First-principles data

Crystal & Symmetry & Theory & Result & expt. \\
\hline
Ba3YPt2O9 & P-3m1 & HSE06 & calculated bandgap Eg for a single spin orientation 2.68 eV & - \\
YB12H12 & #15 & r²SCAN & mean Bader atomic volume of yttrium 19.6 Å3; mean Bader atomic volume of boron 6.7 Å3; mean Bader atomic volume of hydrogen 10.9 Å3 & - \\
C8H26O4Pt2 & #2 & r2SCAN+rVV10 shifted to the HSE06 gap & principal refractive index at 589 nm (41° from b) 1.75; refractive index n for 589 nm light polarised at 43° to the c axis 1.76; refractive index at 589 nm for light polarized at 22° to a 1.77 & - \\
CuRaLiF6 & #149 & r²SCAN & energy offset ΔE to the next same-spin valence band 0.00 eV & - \\
ScZrRuIn & P4mm & r²SCAN & shear modulus G 63.0 GPa; Young's modulus of elasticity 160 GPa; lateral contraction ratio ν 0.27; ρ 7.49 g cm⁻³; bulk modulus 114 GPa; A^U 0.58 & - \\
KFeIrO6 & C2 & r2SCAN+U & hole effective mass along the a axis 3.4 m_e; hole eff. mass (b direction) 9.0 m_e & - \\
PbFeCr2F8 & P-1 & r2SCAN+U & absolute value of eQV_zz/h at the chromium nucleus 4.41 MHz; position of the highest-frequency peak in the chromium NQR spectrum 2.22 MHz & - \\
Pb5Al3F19 & I4cm & r²SCAN & average volume per atom 13.7 Å3/atom & volume = 13.38 Å³/atom (160 K, diffraction) \\
ZnCoMn2N & #123 & r²SCAN & number of electrons in occupied 2p states per N atom 4.4; barycentre of the filled part of the N 2p band referenced to the Fermi energy -6.50 eV & - \\
Cs2HfTe3O12 & R-3m & r2SCAN shifted to the HSE06 gap & refractive index n (λ → ∞) 1.86; optical dielectric constant 3.47; refractive index at a wavelength of 589 nm 1.90; static electronic birefringence 0.042; birefringence Δn at 589 nm 0.048; Abbe coefficient 33 & - \\
SnCs3Te3 & #15 & HSE06 & calculated bandgap 1.87 eV & - \\
AlZnZrMg & #47 & r²SCAN & average volume per atom 18.0 Å3/atom & - \\